DFT results

| Compound | Symmetry | Case | Functional | Remark | Result | experiment |
|---|---|---|---|---|---|---|
| TcCrFeMnO₆ | R3 | - | r2SCAN+U | - | density ρ 5.60 g/cc; energy above the convex hull of competing phases 59 meV/atom | - |
| CrCoTe | F4̄3m | - | PBEsol | - | density ρ 8.25 g/cc; DOS(E_F) 0.85 per eV per atom | - |
| cerium nickel borocarbide | I4/mmm | - | r2SCAN | - | magnetic moment per atom 0.09 Bohr magnetons per atom | - |
| CoCu₂O₃ | C2/m | - | r2SCAN+U | - | cell volume per atom 9.9 Å³ per atom | CoCu2O3 (Pmmn): volume = 9.98 Å³/atom (diffraction) |
| Sn₄AuCs₅ | P1̄ | - | r2SCAN | - | ΔH_f -0.38 eV/atom | - |
| Ca2AuBi | Fm-3m | - | PBE | - | magnetic moment per atom 0.00 Bohr magnetons per atom | - |
| orthorhombic GeS | Pnma | - | HSE06 | - | calculated E_g (direct) 1.76 eV | smallest direct gap = 1.6 eV (single crystal, room-temperature absorption) |
| KNbB2O6 | P1 | - | r2SCAN+rVV10 | - | density ρ 3.04 g/cc; energy of cohesion 6.44 eV/atom | - |
| LuGeTaO₆ | P312 | - | HSE06 | - | magnetic moment per atom 0.00 Bohr magnetons per atom | - |
| BiSmPo | P4/nmm | - | r2SCAN+rVV10 | 4f moments left out | magnetic moment per atom 0.00 Bohr magnetons per atom | - |
| Ti₂O₇S | P6₂22 | - | HSE06 | - | cell volume per atom 13.7 Å³ per atom | - |
| PdCs₂F₄ | C2/m | - | r2SCAN | - | density ρ 4.66 g/cc; energy above the convex hull of competing phases 11 meV/atom; energy of cohesion 3.66 eV/atom | - |
| Mg₂SI₂ | P3m1 | - | r2SCAN+D3 | - | ΔH_f -1.25 eV/atom | - |
| Fe₃MgGe₂ | P6/mmm | - | PBE | - | maximum local magnetic moment 1.93 Bohr magnetons; magnetization 0.00 T; abs(P(E_F)) 0.0 %; energetic preference for ferromagnetism over the lowest-lying alternative ordering -30 meV per magnetic atom | - |
| Ga₃CuCo | P4mm | - | r2SCAN | - | magnetic moment per atom 0.00 Bohr magnetons per atom | - |
| BiLaRa₂O₆ | C2/m | - | PBEsol | - | density ρ 8.61 g/cc | - |
| SnPbCs₂I₆ | Fm3̄m | - | HSEsol | - | ΔH_f -1.05 eV/atom | - |
| Co₂Ag₃F₇ | P1̄ | - | r2SCAN+U | - | calculated E_g (direct) 1.37 eV | - |
| Cd₃Bi₆Te₂Cl₈ | P1̄ | without spin polarization | r2SCAN+rVV10 | - | density ρ 6.20 g/cc; energy of cohesion 2.69 eV/atom | - |
| gadolinium disilicide | Fd3̄m | - | r2SCAN | - | maximum local magnetic moment 7.28 Bohr magnetons; magnetization 1.62 T; abs(P(E_F)) 12 %; energetic preference for ferromagnetism over the lowest-lying alternative ordering 35 meV per magnetic atom | - |
| Hf3Sn2Se8 | R-3m | - | r2SCAN+rVV10 | - | density ρ 6.33 g/cc; energy above the convex hull of competing phases 45 meV/atom; energy of cohesion 4.91 eV/atom | - |
| CrCaSiO₅ | C2/c | - | r2SCAN | - | ΔH_f -2.87 eV/atom | - |
| Li₂SiTeO₆ | P3̄1c | - | r2SCAN+rVV10 | - | ΔH_f -2.12 eV/atom | - |
| double perovskite CuBiCs₂Cl₆ | - | - | HSEsol | - | magnetic moment per atom 0.00 Bohr magnetons per atom | - |